C9H8O4 (P-1): theory against experiment

Volume
- experiment: 10.05 Å³/atom (150 K, diffraction)
- calculated, r2SCAN+rVV10: 9.43 Å³/atom